Calculated properties

Experimentally, Pt (Fm-3m) has a volume of 15.09 Å³/atom (diffraction). GGA-PBEsol predicts that Pt (I4/mmm) has a mean atomic volume of 15.2 Å³/atom.
Experiment gives unstrained ZnSe (F-43m) an electron mobility of 600 cm²/(V s) (295 K) and a hole mobility of 28 cm²/(V s) (298 K). PBEsol on HSE06 bands + SOC gives zinc-blende ZnSe (F-43m) (applied [110]–[001] shear of +1.8%) a mean mobility of electrons over crystal directions at 300 K of 741.8 cm²/Vs and a hole mobility at 300 K averaged over x, y and z of 79.94 cm²/Vs.